Computed values

C10H6Tl2F4N4 [C2/m], at 2 GPa by PBEsol+D3(BJ) => computed E$_{g}$ (direct) 1.717 eV
cubic antiperovskite Ca3GeO [Pm-3m] by HSE06 => computed E$_{g}$ (direct) 0.554 eV; vs experiment: Ca3GeO (Imma): optical gap = 0.8 eV (from a Tauc plot for a direct gap, at room temperature, by diffuse reflectance, on a pressed powder)
AlSiSb [P3m1], biaxially strained by +3% in the (11$\bar{2}$0) plane by M06-2X => computed E$_{g}$ (direct) 2.175 eV
CsLuCl$_{2}$Br$_{2}$ [R3m], at 1 gigapascals by rev-vdW-DF2 => computed E$_{g}$ (direct) 4.334 eV
C$_{10}$H$_{4}$Br$_{2}$N$_{4}$S$_{4}$ [P2$_{1}$/c], at 2 gigapascals by HSE06+D3(BJ) => computed E$_{g}$ (direct) 1.901 eV
barium bismuth oxide (Ba$_{2}$Bi$_{2}$O$_{5}$) [P2$_{1}$/c] by SCAN => computed E$_{g}$ (direct) 2.261 eV
C$_{6}$H$_{12}$ [P2$_{1}$/c], at 1 gigapascals by vdW-DF-cx => computed E$_{g}$ (direct) 7.157 eV
Hg$_{6}$TeSe$_{5}$ [P1], lattice parameters set to Cd$_{6}$TeSe$_{5}$ values by HSE06 => computed E$_{g}$ (direct) 1.000 eV